First-principles data

At the PET-MAD-S 1.6 (machine-learned potential) level, Cu2AuAg (space group Pmm2) (-1% biaxial strain in the (001) plane) shows a mean atomic volume of 14.6 Å³/atom. At the LDA+U level, lithium copper oxide (LiCuO) (space group #139) shows a mean atomic volume of 10.8 Å³/atom. Experimentally, LiCuO (I4/mmm) has a volume of 11.50 Å³/atom (diffraction). At the PBE level, indium gallium arsenide (InGaAs2) (space group #156) (-1.5% equibiaxial strain in (0001)) shows a strain along the (0001) plane normal of 0.669 %. At the rigid-ion Morse (force field) level, β-quartz GeO2 shows a mean atomic volume of 17.1 Å³/atom. Experimentally, GeO2 (P42/mnm) has a volume of 9.23 Å³/atom (diffraction). According to PBE, NiCu3 intermetallic (space group #47) (-3.6% equibiaxial strain in (001)) (remark: doubtful) has a strain energy of 24.94 meV/atom. According to SevenNet-l3i5+D3(BJ) (machine-learned potential), parascandolaite (KMgF3) (+0.5% equibiaxial strain in (110)) has a strain energy of 0.295 meV/atom and an average in-plane stress (σxx + σyy)/2 (tensile > 0) of 0.722 GPa. According to LDA, YSc2N3 (space group P4/mmm) (+0.75% biaxial strain in the (100) plane) has a strain energy of 1.725 meV/atom and an average in-plane stress (σxx + σyy)/2 (tensile > 0) of 3.361 GPa. At the SevenNet-l3i5 (machine-learned potential) level, h-BN (remark: doubtful: it includes the strain energy of another functional's geometry) shows a formation enthalpy of -1.30 eV per atom. When it is measured, the formation enthalpy is -250 kJ/mol, or -1.3 eV/atom (298 K, NIST-JANAF thermochemical tables). According to PBE, cadmium zinc sulfide (CdZnS2) (space group #115) has a calculated direct band gap of 1.364 eV. At the r2SCAN level, GeSi5N8 (space group #82) (+2% biaxial strain parallel to (110), zero out-of-plane strain) shows an average in-plane stress (σxx + σyy)/2 (tensile > 0) of 12.03 GPa. According to HSE06@PBE, α-Ga2O3 has a calculated electronic band gap of 4.40 eV. When it is measured, the band gap is 5.1 eV (α, corundum). According to PBEsol, VNbAs2Cl2 (space group #10) (+1% equibiaxial strain in (010)) has a cell length a of 5.968 Å, a b lattice parameter of 3.247 Å, a c of 6.545 Å, a mass density of 5.240 g cm⁻³, a mean NN distance of 2.452 Å and a smallest first-neighbour distance of chlorine of 2.382 Å.